Computed values

| Crystal | Space group | Case | Functional | Remark | Result | experiment |
|---|---|---|---|---|---|---|
| trigonal LaMnSbO₆ | P312, no. 149 | -2% (0001) biaxial strain | HISS | - | largest atomic spin magnetic moment 2.774 Bohr magnetons | - |
| BaSrFeSbO6 | F-43m | - | DFT (PBEsol) | - | largest atomic spin magnetic moment 3.764 Bohr magnetons | - |
| monoclinic BaLaNiSbO₆ | Cm, no. 8 | - | DFT (r2SCAN) | - | largest atomic spin magnetic moment 1.674 Bohr magnetons | - |
| NpPd2Si2 | I4/mmm | - | DFT (LDA) | - | largest atomic spin magnetic moment 3.358 Bohr magnetons | - |
| tetragonal TiAlTa₂O₈ | I-4, no. 82 | - | DFT (r2SCAN) | - | largest atomic spin magnetic moment 0.807 Bohr magnetons | - |
| CoPd3 | P4/nmm | - | DFT (PBEsol) | doubtful | largest atomic spin magnetic moment 1.833 Bohr magnetons | CoPd3 (phase not stated): ordered moment 1.92 μB (for Co, neutron diffraction) |
| orthorhombic Cu₂MnHfS₄ | Fmm2, no. 42 | - | PBEsol+U | - | largest atomic spin magnetic moment 4.461 Bohr magnetons | - |
| orthorhombic FeB | Pnma, no. 62 | up-down-up-down spin configuration | DFT (LDA) | - | largest atomic spin magnetic moment 0.727 Bohr magnetons; energy difference E − E(ferromagnetic start) 50.17 meV per Fe atom | FeB (Pnma): ordered moment 1.1 μB (for Fe, 4 K, magnetisation) |
| tetragonal CsTlMnCl₄Br₂ | I-4m2, no. 119 | - | DFT (PBEsol) | - | largest atomic spin magnetic moment 2.810 Bohr magnetons | - |
| monoclinic CrWN₂ | Cm, no. 8 | -1.5% (001) biaxial strain | hybrid DFT (HSE06) | - | largest atomic spin magnetic moment 3.115 Bohr magnetons | - |
| Pt3CoO4 | Cc | - | PBE+U | - | largest atomic spin magnetic moment 2.660 Bohr magnetons | - |
| rhombohedral NiTiO₃ | R32, no. 155 | -1.5% (0001) biaxial strain | DFT (r2SCAN) | not the ground state | largest atomic spin magnetic moment 1.622 Bohr magnetons; strain energy 5.217 meV atom⁻¹; mean biaxial stress (tension positive) -5.321 GPa | unstrained NiTiO3 (R-3): ordered moment 2.25 μB (powder, for Ni, neutron diffraction) |